Simulation summary

Bi3SbTe6 [R3m, No. 160], -0.8% biaxial strain in the (0001) plane; PBE+D3 (remark: doubtful: the gap is so narrow that the bands may be inverted); CBM effective mass 0.08 m_0
ordered Cd0.25Zn0.75Te [P3m1, No. 156]; PBEsol; average volume per atom 29 Å3/atom
Ti4S4SeTe3 [Pm]; r2SCAN+D3(BJ); average distance from the Ti site to its 6 nearest neighbors 2.583 Å
ordered Sc0.5Ga0.5N [P-3m1, No. 164], on the lattice of ScInN2; GW (G₀W₀@PBEsol); calculated band gap Eg 1.2 eV
Re2S4Cl5 [P1, No. 1]; r2SCAN+rVV10; E_f -0.6 eV/atom
kieserite-type MgH2SeO5 [C2/c]; PBEsol; wavenumber of the lowest-lying optical phonon at the Brillouin zone centre (negative if imaginary) 63.62 cm^-1
Ti3Nb3C4 [P-3m1, No. 164], at 5 GPa; revTPSS; density of states N(E) averaged over approximately EF ± 0.2 eV 0.401 states/eV per atom
MnCoNi [P3m1, No. 156], -1.5% biaxial strain in the (0001) plane; PBEsol; average volume per atom 10 Å3/atom
silver; PBE; B0 92 GPa; vs experimental value: bulk modulus 103.6 GPa (single crystal, from (C11+2C12)/3, ultrasonic)
ordered Sc0.25In0.25Al0.5N [I-4, No. 82], +1% biaxial strain in the (001) plane; PBE (remark: without LO-TO splitting); highest phonon wavenumber at q = 0 (without LO–TO splitting) 652 cm^-1
PtIrNi2Si4 [Pm, No. 6]; PET-OMat-S (machine-learned potential); average volume per atom 14 Å3/atom
Sr2ScNbO6 [I4/m, No. 87]; PBEsol (remark: doubtful); reciprocal of the direction-averaged inverse hole effective mass 2.226 m_0
Ge2Sc2Te5 [P-3m1, No. 164]; rev-vdW-DF2; CBM effective mass 0.50 m_0
ordered Ge2.5Si0.5N4 [Pm, No. 6], +0.5% uniaxial strain along [010]; PBEsol; calculated band gap Eg 2.5 eV
YGaAl2O6 [Cm, No. 8]; HSE06@PBE; calculated direct band gap 5.128 eV
lutetium tantalate [Pmn21, No. 31]; LDA; CBM effective mass 0.98 m_0
ordered GaTe0.5Se0.5 [P3m1, No. 156]; r2SCAN+D3(BJ); elastic tensor component C13 9.72 GPa; elastic tensor component C33 23.70 GPa; elastic tensor component C44 9.55 GPa
ordered In0.4Ga0.4Al0.2As [R3m, No. 160]; PET-OMat-S (machine-learned potential); E_f -0.3 eV/atom
In2NAs [R3m, No. 160], -3% biaxial strain in the (0001) plane; LDA (remark: doubtful); Fermi velocity averaged over the Fermi surface 3.888 10⁵ m/s
cubic perovskite CaCoO3, at 4 GPa; MACE-MPA-0 (machine-learned potential); average volume per atom 11 Å3/atom
Ge2SbAuTe5 [P3m1]; rev-vdW-DF2; density of states N(E) averaged over approximately EF ± 0.2 eV 0.652 states/eV per atom
Pb6S5Se [P-3m1, No. 164], +1.2% biaxial strain in the (0001) plane; PBE; strain component in the direction normal to (0001) -1.201 %
NbCoB [P-62m]; PBE (remark: doubtful); cell parameter a 5.876 Å; cell parameter along the c axis 3.305 Å; vs experimental value: a = 5.953, c = 3.248 Å (powder, X-ray diffraction)
Ag2CuAl [P3m1, No. 156], at 5 GPa; PBE; average volume per atom 15 Å3/atom